DFT results

Q: What does HISS give for TiMnRhGe in F-43m (-0.8% biaxial strain in the (001) plane)?
A: The atomic volume is 12.8 Å³/atom.

Q: What does PET-OMAD-S (machine-learned potential) give for BaCuZn3 in #107 (remark: doubtful: it relaxed to a cell whose proportions differ from the given one's by over 8%)?
A: The atomic volume is 20.4 Å³/atom.

Q: What does HSEsol+SOC give for La3P2Se in #12?
A: The atomic volume is 27.0 Å³/atom.

Q: What does PET-MAD-S 1.6 (machine-learned potential) give for ScIn2AlN4 in Amm2 (at 4 GPa)?
A: The atomic volume is 13.6 Å³/atom.

Q: What does HSE06 give for Au8OF6 in #148?
A: The atomic volume is 17.0 Å³/atom.

Task: estimate the PBEsol0 result for lead(II) telluride in #194 (-0.8% axial strain in the [11-20] direction).
Answer: atomic volume 33.7 Å³/atom
In the lab, unstrained PbTe (Fm-3m) shows a volume of 33.36 Å³/atom (120 K, diffraction).

Task: estimate the GFN1-xTB (tight binding) result for SnGe in F-43m (-2.25% biaxial strain in the (110) plane).
Answer: atomic volume 27.7 Å³/atom

Task: estimate the N12 result for rocksalt calcia in #225 (-0.8% biaxial strain parallel to (111)).
Answer: atomic volume 13.3 Å³/atom
In experiments on unstrained CaO (Fm-3m), the volume is 13.94 Å³/atom (298 K, diffraction).

Task: estimate the HISS result for Pd4PtAg4 in #139 (+2% axial strain in the [001] direction).
Answer: atomic volume 16.0 Å³/atom

Task: estimate the HSE06 result for Sr5CaGa4As8 in C2.
Answer: atomic volume 26.6 Å³/atom

Q: What does rVV10 give for CSe in #62 (at p = 0.5 GPa)?
A: The atomic volume is 24.2 Å³/atom.

Q: What does GFN1-xTB (tight binding) give for Al3Ga2As5 in Imm2?
A: The atomic volume is 22.6 Å³/atom.

Q: What does HSE06 give for SnPtGe in #216?
A: The atomic volume is 20.4 Å³/atom.

Q: What does r²SCAN give for Ti3CuN in #194?
A: The atomic volume is 13.3 Å³/atom.

Task: estimate the LDA result for HfCd in #129.
Answer: atomic volume 19.7 Å³/atom

Q: What does optB88-vdW give for Ti2IrSi2 in #71?
A: The atomic volume is 14.9 Å³/atom.

Task: estimate the r²SCAN result for VRh2Sn in I4/mmm.
Answer: atomic volume 15.2 Å³/atom
Experiment gives it a volume of 15.04 Å³/atom (diffraction).

Q: What does r²SCAN give for LuInGa2N4 in #82?
A: The atomic volume is 13.6 Å³/atom.

Task: estimate the vdW-DF-cx result for LuZr3 in P4/mmm.
Answer: atomic volume 23.5 Å³/atom

Task: estimate the r2SCAN+D3(BJ) result for beta-Y2Si2O7 in C2/m (+1.5% biaxial strain in the (100) plane).
Answer: atomic volume 13.2 Å³/atom
In experiments on unstrained Y2Si2O7 (C2/m), the volume is 12.91 Å³/atom (100 K, diffraction).

Task: estimate the PBEsol result for ordered In0.5Al0.5N in #166 (+1.2% biaxial strain parallel to (0001)).
Answer: atomic volume 10.6 Å³/atom

Q: What does PBEsol give for Zr4GaSnC2 in #187?
A: The atomic volume is 17.1 Å³/atom.

Task: estimate the PBEsol result for Sr3CaS3O in #38.
Answer: atomic volume 23.8 Å³/atom

Q: What does EAM (force field) give for MoFe4 in I4/m?
A: The atomic volume is 12.4 Å³/atom.

Task: estimate the PBEsol result for TaSi in #187.
Answer: atomic volume 15.6 Å³/atom

Q: What does PET-OMAD-S (machine-learned potential) give for Mo3Ag in #65?
A: The atomic volume is 15.6 Å³/atom.

Task: estimate the LDA result for Na2SnGeCl6 in R3 (-0.5% uniaxial strain along [1-100]).
Answer: atomic volume 25.2 Å³/atom

Task: estimate the HSE06 result for AlPt in #123.
Answer: atomic volume 14.4 Å³/atom

Q: What does HSE06 give for ordered Y2Co2In0.5Ga0.5 in #12 (remark: doubtful: it relaxed to a cell whose proportions differ from the given one's by over 8%)?
A: The atomic volume is 20.9 Å³/atom.

Q: What does LDA give for Ru2PtIn in #139?
A: The atomic volume is 14.8 Å³/atom.

Task: estimate the PBEsol result for NiAs-type MgO in P63/mmc.
Answer: atomic volume 9.5 Å³/atom
In the lab, MgO (Fm-3m) shows a volume of 9.35 Å³/atom (300 K, diffraction).

Q: What does PBEsol give for PbSn3Te3Se in #38?
A: The atomic volume is 30.4 Å³/atom.